Calculated properties

With HISS+SOC, we obtain for the TlScGeBr₆(112̄0) surface in P312 (14.0 Å thick layer) a CBM depth below vacuum of 3.23 eV.

With r2SCAN meta-GGA, we obtain for MgPtPdGe in F$\bar{4}$3m, cubic a lattice constant a of 6.251 Å.

With GAM, we obtain for GaBAsSb in Pmm2, orthorhombic a near-Fermi-level density of states (DOS, window half-width ≈ 0.4 eV) of 0.065 states/eV per atom.

Calculations on CoPtNi$_{2}$ in I$\bar{4}$m2, tetragonal with HISS yield a theoretical band-gap energy of 0.00 eV.

With DFT (PBEsol), we obtain for the (10-10) surface of PtAs in P63/mmc (13.4 Å film) a surface formation energy of 0.71 J m⁻².

With HSE06 hybrid DFT, we obtain for Se incorporated on the P sublattice ($\mathrm{Se_{P}}$) (site 2 of 2) in Sc$_{8}$P$_{3}$S$_{4}$ in C2/m, monoclinic (1 in 6) a near-Fermi-level density of states (DOS, window half-width ≈ 0.4 eV) of 0.330 states/eV per atom.

With r2SCAN meta-GGA, we obtain for the (11$\bar{2}$0) face of Hf$_{3}$O in P6$_{3}$22, hexagonal (8.3 Å film) a surface formation energy of 2.64 J m⁻².

With M05, we obtain for stannite Cu2CdSiTe4 in I-42m a theoretical largest gap near E$_{F}$ of 2.013 eV and a theoretical HOMO-LUMO gap of 2.013 eV.

With r2SCAN meta-GGA, we obtain for Ru incorporated on the Rh sublattice ($\mathrm{Ru_{Rh}}$) in Ca$_{2}$LaRh in Cmcm, orthorhombic (1 in 6) a near-Fermi-level density of states (DOS, window half-width ≈ 0.4 eV) of 0.709 states/eV per atom.

With HISS, we obtain for N incorporated on the O sublattice ($\mathrm{N_{O}}$) in NiTeO in P4/nmm, tetragonal (25% N) (remark: doubtful: this method may have relaxed the cell to another structure than the given one) a near-Fermi-level density of states (DOS, window half-width ≈ 0.4 eV) of 0.259 states/eV per atom.

Measurements on NiWO4 (P2/c) find an ordered moment of 2.25 μB (single crystal, for Ni, single-crystal neutron diffraction). With BLYP+U+SOC, we obtain for NiWO4 in P2/c (remark: not the ground state) a maximum site-projected spin moment of 1.753 Bohr magnetons and a highest atom-resolved orbital moment m$_{L}$ in absolute value of 0.151 Bohr magnetons.

With DFT (PBEsol), we obtain for Au substituting for Ag in Zr5AgSn3 in P63/mcm (1 in 4) a near-Fermi-level density of states (DOS, window half-width ≈ 0.4 eV) of 0.737 states/eV per atom.